Simulation summary

According to r²SCAN+U, Ni$_2$InSbO$_6$ [No. 146] has an enthalpy of formation of -1.6 eV atom⁻¹.
According to DFT-r2SCAN, Ca$_3$Al [No. 221] has a B$_0$ of 26 GPa.
At the r²SCAN, with independent particles level, Pm6HgS4 [Cmcm] shows a film k at 365 nm of 1.49 and a 365 nm refractive index (RI) of the film of 1.62.
At the DFT-PBEsol level, C14 MgIr$_2$ shows a total magnetic moment per atom of 0.0 μ_B/atom.
According to r²SCAN+rVV10, Y4GaTe3 [P2/c] has a calculated density of 5.89 g/cm³, an energy above the lowest-energy combination of other phases of -3 meV atom⁻¹, an atomisation energy per atom of 4.92 eV atom⁻¹ and a total density of states (TDOS) at E$_F$ of 0.30 per eV per atom.
At the DFT-r2SCAN level, Zr$_3$NbCo$_8$(0001) surface [No. 160] shows a γ$_{surf}$ of 2.4 J m-2.
According to DD-r²SCANH with spin-orbit coupling, cubic SrSnO$_3$ has an E$_g$^dir − E$_g$ (DD-r2SCANH) of 0.80 eV.
According to DFT-r2SCAN, Ti2S [Pnnm] has a ratio of the two largest principal plasma energies (smaller/larger) of 0.75, a total solar absorptance of a smooth, flat surface of 43 %, a luminous transmittance in daylight (10 nm film) of 22 %, a plasmonic FOM (−Re ε/Im ε) at 633 nm of 0.01, a R(633 nm) of 56 % and a reflectivity difference ΔR between polarisations at λ = 633 nm of 4 points.
At the DFT-r2SCAN level, the (331) surface of Pa2Os6B [Fm-3m] shows a WF of 4.2 eV.
In the lab, GeSe2 (P21/c) shows a band gap of 2.5 eV (crystalline). According to G0W0 from r²SCAN, GeSe$_2$ [No. 122] (start: r²SCAN) has a lowest direct QP gap from one-shot GW starting from r2SCAN of 3.07 eV and a r2SCAN-based G0W0 direct–fundamental gap difference of 0.11 eV.
According to r²SCAN+rVV10, Ti$_2$Ni$_2$Sn [No. 136] has a total magnetic moment per atom of 0.0 μ_B/atom.
At the DFT-r2SCAN level, Ti3Ru4Si [P4/mmm] shows a line resistivity at 8 nm linewidth and 300 K (square cross-section, r2SCAN) of 57.3 μΩ-cm.
At the r²SCAN, harmonic level, HfN [No. 194] shows a highest phonon frequency calculated with r2SCAN of 594 cm⁻¹, a minimum r2SCAN phonon frequency at cell-doubling zone-boundary points (negative if imaginary) of 53 cm⁻¹ and a r2SCAN upper-to-lower edge frequency ratio of the lowest phonon band gap (1 if no gap) of 2.079.
At the full matrix elements in PBEsol, on HSE06's bands level, MgAl2GeN4 [I-42m] shows an electron mobility calculated with full electron–phonon matrix elements of 490 cm² V⁻¹ s⁻¹.
At the DFT-r2SCAN level, VCr [No. 221] shows an enthalpy of formation of 0.0 eV atom⁻¹.
At the r²SCAN, from the optical spectrum level, Nb$_4$CoSi [No. 124] shows a free-carrier plasma frequency ω$_p$ of 2.70 eV.
At the DFT-r2SCAN level, YRh$_4$Ge$_2$(011) surface [No. 62] shows a WF of 4.2 eV.
At the DFT-r2SCAN level, Rh$_{13}$Pt$_3$ [No. 38] shows a total magnetic moment per atom of 0.0 μ_B/atom.
According to PBEsol, with HSE06's band energies, zinc-blende BeS [F-43m] has an acoustic scattering fraction of the p-type resistivity ρ$_{ac}$/ρ (nearest 5%) of 25 %, a hole momentum relaxation time of 61 fs, a hole mobility along the highest-mobility axis (full matrix elements) of 140 cm² V⁻¹ s⁻¹, an absolute value of the Seebeck coefficient S at p = 10¹⁸ cm⁻³ (p-type, same model) of 490 uV/K, a density of states effective mass m*$_d$ of holes from HSE06 bands of 1.37 m_e and a hole weighted mobility μ$_w$ (mobility × DOS mass^(3/2)) of 220 cm² V⁻¹ s⁻¹.
According to strained cells' levels (r²SCAN, without spin-orbit coupling), MoSeS [No. 164] has a conduction-band deformation potential of 2.2 eV.
According to DFT-r2SCAN, CaS [F-43m] has a r2SCAN high-frequency relative permittivity of 3.41.
At the r²SCAN+rVV10 level, SbSiSe [P-1] shows a shear modulus of 13 GPa and an elastic modulus of 31 GPa.
According to r²SCANh, ordered Hf$_{0.875}$Ti$_{0.125}$O$_2$ [No. 2] has an enthalpy of formation of -3.8 eV atom⁻¹.
At the DFT-r2SCAN level, IrCuB [No. 43] shows a calculated density of 12.62 g/cm³, an energy above the lowest-energy combination of other phases of -40 meV atom⁻¹, an atomisation energy per atom of 5.95 eV atom⁻¹ and a total density of states (TDOS) at E$_F$ of 0.159 per eV per atom.
According to DFT-HSE06, BaZr(AsO$_4$)$_2$ [No. 12] has a calculated energy band gap of 5.7 eV.
At the DFT-r2SCAN level, In2HfO5 [Pnma] shows a calculated energy band gap of 2.2 eV.
According to DFT-r2SCAN, TlSr$_2$BiO$_6$ [No. 12] has a cell volume per atom of 15 Å^3/atom.
At the DFT-r2SCAN level, ZrTa2N [I4/mmm] shows an enthalpy of formation of -1.0 eV atom⁻¹.
When S2N2 (P21/c) is measured, the formation enthalpy is 460.2 kJ/mol for S4N4. At the rev-vdW-DF2 level, S$_2$N$_2$ [No. 14] shows an enthalpy of formation of 0.7 eV atom⁻¹.
Experiment gives CoCr2O4 (Fd-3m) a linear thermal expansion coefficient of 7.4 10⁻⁶/K (298 to 1173 K, Setsys thermal analyser). At the r²SCAN+U level, spinel CoCr2O4 [Fd-3m] shows a mean linear CTE at 300 K (r2SCAN+U, full QHA) of 5.1 ppm/K and a proportion of the positive part of the thermal expansion coefficient α at 300 K cancelled by phonons with Grüneisen parameter γ < 0, from r2SCAN with a Hubbard U correction of 5 %.
At the a model fitted to full electron-phonon transport (PBEsol, on bands fitted to HSE06's, with spin-orbit coupling) level, AlSb shows a p-type PF_max (averaged over directions, model fitted to full electron-phonon matrix elements) of 25 μW/(cm K²).
At the r²SCAN+rVV10 level, SrMgBi$_2$ [No. 139] shows a cell volume per atom of 32 Å^3/atom.